DFT results

## ScNbC2(11-20) in R-3m, 4.8 Å thick layer
PET-OMAD-S (machine-learned potential) results
surface energy γ: 3.3 J/m2

## WMoTe4 in Pmma, sheet, 1 layer
PET-OMat-S (machine-learned potential) results
remark: doubtful: it includes the strain energy of another functional's geometry
E_form: -0.2 eV atom⁻¹

## La2MnGa6(111) in Fm-3m, 5.1 Å thick layer
DFT-PBEsol results
average DOS within approximately ±0.2 eV of the Fermi level: 0.691 states/eV per atom
spin polarisation in the vicinity of the Fermi level: -13.31 %
maximum site-projected spin moment: 2.300 μB

## Li7ZnSi4 in Cm, middle dopant pair
SevenNet-l3i5 (machine-learned potential) results
pair interaction energy E_int (negative values indicate attraction): -0.051 eV

## Pt2GeSi(001) in P21/c, 7.3 Å thick layer
DFT (LDA) results
workfunction: 5.1 eV

## Li2TaNbO6 in R-3, (11-20) surface, 7.8 Å film
HSE06@PBE results
calculated direct band gap: 4.614 eV

## Na4RuPtSb4 in P-1, v_Sb^{×}, supercell of 30 atoms
revTPSS results
average DOS within approximately ±0.4 eV of the Fermi level: 0.490 states/eV per atom

## AlGa3As4 in Pm-3m, As_Al^{×}, supercell of 32 atoms
rSCAN results
average DOS within approximately ±0.4 eV of the Fermi level: 0.458 states/eV per atom

## Co2FeAl in Fm-3m
DFT-PBEsol results
average DOS within approximately ±0.4 eV of the Fermi level: 0.448 states/eV per atom
maximum site-projected spin moment: 2.693 μB
measured: CoFe0.5Al0.5 (Pm-3m): ordered moment = 2.68 μB (film, 10 nm, for Fe, 300 K, XMCD sum rules)

## In2GaAlAs4 in R3m, Pb_Ga, 1 in every 4 substituted
DFT-PBE results
remark: doubtful: it includes the strain energy of another functional's geometry
substitution energy E_sub: 1.2 eV

## ZrTiN2 in Pm, Mo_Ti (site 1 of 3), 1 in every 6 substituted
DFT-PBE results
average DOS within approximately ±0.4 eV of the Fermi level: 0.413 states/eV per atom

## Cs2HF in R-3m
DFT-PBE results
remark: doubtful
harmonic average of the effective mass of holes over crystal directions: 6.189 m_0
modulus of rigidity (Hill average): 8.09 GPa
E_VRH: 20.35 GPa
elastic stiffness constant C11: 24.20 GPa
elastic stiffness constant C12: 8.53 GPa
elastic stiffness constant C13: 9.27 GPa